{"formula": "ordered Ge0.5Sn0.5O", "sg": "P4mm, #99", "case": "at the lattice parameters of CdSnO2", "xc": "rev-vdW-DF2", "CBM effective mass [m_e]": 0.50}
{"formula": "AgPd6AuSn4", "sg": "C2/m, #12", "xc": "PET-OMAD-S (machine-learned potential)", "Hill shear modulus [GPa]": 26.56, "Young's modulus (Voigt–Reuss–Hill average) [GPa]": 74.84}
{"formula": "Cu2FeGeS4", "sg": "Fmm2, #42", "case": "strained +4.5% in shear between [010] and [001]", "xc": "GGA-PBE", "total magnetic moment per atom [μB per atom]": 0.0}
{"formula": "ordered In1.5Al0.5O3", "sg": "R3, #146", "case": "+1.5% equibiaxial strain in (11-20)", "xc": "GGA-PBEsol", "calculated direct band gap [eV]": 1.681}
{"formula": "ordered Hg0.2Cd0.8Te", "sg": "I-4, #82", "xc": "GGA-PBE", "harmonic mean of the directional hole effective masses [m_e]": 0.097}
{"formula": "lonsdaleite (C)", "sg": "P63/mmc", "observed": "C (diamond, Fd-3m): highest zone-centre phonon 1333 cm⁻¹ (single crystal, confocal micro-Raman)", "xc": "r²SCAN", "remark": "without LO-TO splitting", "highest optical phonon frequency at Γ [cm-1]": 1329}
{"formula": "AlBN2", "sg": "P-6m2", "xc": "vdW-DF-cx", "cell volume per atom [Å³/atom]": 12}
{"formula": "Mn3NiN", "sg": "P-4m2, #115", "observed": "Mn3NiN (Pm-3m): volume 11.74 Å³/atom (diffraction)", "xc": "GGA-PBEsol", "cell volume per atom [Å³/atom]": 10}
{"formula": "InVO4", "sg": "Cmmm, #65", "xc": "AM05", "remark": "doubtful: it includes the strain energy of another functional's geometry", "E_form [eV atom⁻¹]": -2.0}
{"formula": "Sr2NCl", "sg": "R-3m, #166", "case": "-4.5% equibiaxial strain in (0001)", "xc": "GGA-PBEsol", "lowest zone-centre optic mode frequency (negative when imaginary) [cm-1]": 114.4}
{"formula": "CuGaC", "sg": "F-43m", "xc": "PET-OMAD-S (machine-learned potential)", "remark": "doubtful: the cell is unstable against strain in DFT", "C11 [GPa]": 266.2, "C12 [GPa]": 147.3, "C44 [GPa]": -216.4}
{"formula": "Ga2Al2N3P", "sg": "Cm, #8", "xc": "GGA-PBE", "N(E) within ~0.2 eV of EF [states/eV per atom]": 0.027}
{"formula": "InBAs2", "sg": "R3m, #160", "case": "at the lattice parameters of InBP2", "xc": "rSCAN", "N(E) within ~0.2 eV of EF [states/eV per atom]": 0.089}
{"formula": "15R-ZnS", "sg": "R3m, #160", "observed": "volume 19.85 Å³/atom (15-layer polytype, diffraction)", "xc": "GGA-PBE", "cell volume per atom [Å³/atom]": 20}
{"formula": "omega-Ta", "sg": "P6/mmm", "observed": "Ta (P-421m): volume 18.44 Å³/atom (295 K, diffraction)", "xc": "RPBE", "cell volume per atom [Å³/atom]": 19}
{"formula": "KLuIrO4", "sg": "I4mm, #107", "xc": "SevenNet-l3i5 (machine-learned potential)", "lowest zone-centre optic mode frequency (negative when imaginary) [cm-1]": -114.1}
{"formula": "MoReTe4", "sg": "P-6m2, #187", "xc": "rev-vdW-DF2", "cell volume per atom [Å³/atom]": 26}
{"formula": "CSi3O8", "sg": "P3m1, #156", "xc": "MACE-MPA-0+D3(BJ) (machine-learned potential)", "remark": "without LO-TO splitting", "highest optical phonon frequency at Γ [cm-1]": 1343}
{"formula": "Ag3Bi2PSe6", "sg": "P-3m1, #164", "xc": "r²SCAN", "remark": "doubtful", "N(E) within ~0.4 eV of EF [states/eV per atom]": 0.083}
{"formula": "ordered Cd0.4Zn0.6S0.8Te0.2", "sg": "R3m, #160", "xc": "GGA-PBE", "E_form [eV atom⁻¹]": -0.6}
{"formula": "Ta3VO10", "sg": "Pm", "case": "+2% biaxial strain in the (001) plane", "xc": "GGA-PBE", "calculated energy gap [eV]": 1.4}
{"formula": "TaW3O8", "sg": "Pmmm, #47", "case": "-2.25% (100) biaxial strain, out-of-plane dimension fixed", "xc": "GGA-PBEsol", "N(E) within ~0.4 eV of EF [states/eV per atom]": 0.374, "strain energy [meV/atom]": 29.06, "⟨σ∥⟩ (tension positive) [GPa]": -19.23}
{"formula": "stannite-type Cu2CdSnSe4", "xc": "PET-OMat-S+D3(BJ) (machine-learned potential)", "lowest zone-centre optic mode frequency (negative when imaginary) [cm-1]": 37.35}
{"formula": "RbKMnF4", "sg": "I4mm, #107", "xc": "CHGNet 0.3.0+D3(BJ) (machine-learned potential)", "remark": "without LO-TO splitting", "highest optical phonon frequency at Γ [cm-1]": 360}
{"formula": "In2GaAlN4", "sg": "Pm", "xc": "PBE0@PBE", "calculated direct band gap [eV]": 2.506}
{"formula": "CuPt-ordered Ga0.5Al0.5As", "xc": "r2SCAN0", "calculated energy gap [eV]": 2.3}
{"formula": "CuO", "sg": "F-43m, #216", "xc": "GGA-PBE", "compression modulus [GPa]": 135}
{"formula": "GaSe", "case": "sheet, +3% uniaxial strain in its plane, at right angles to a shortest lattice vector, other dimensions held", "xc": "HSE06@PBE", "E_vac − E_CBM [eV]": 4.0}
{"formula": "GeSi3C", "sg": "R3m", "xc": "MACE-MPA-0 (machine-learned potential)", "E_form [eV atom⁻¹]": 0.3}
{"formula": "ZnIn2Te4", "sg": "I-4", "case": "at 3 GPa", "xc": "GGA-PBEsol", "lowest zone-centre optic mode frequency (negative when imaginary) [cm-1]": 45.92}
{"formula": "Al2Se2Te", "sg": "R3m, #160", "xc": "vdW-DF-cx", "remark": "doubtful: it includes the strain energy of another functional's geometry", "E_form [eV atom⁻¹]": -0.7}
{"formula": "ordered Cs0.5Li0.5BiO3", "sg": "R3, #146", "xc": "GGA-PBEsol", "crystal density [g/cm^3]": 7.309, "⟨dNN⟩ [Å]": 2.175, "a-axis lattice constant [Å]": 5.872, "c [Å]": 14.93, "mean distance d_avg of the 3 nearest atoms from the Cs site [Å]": 2.809}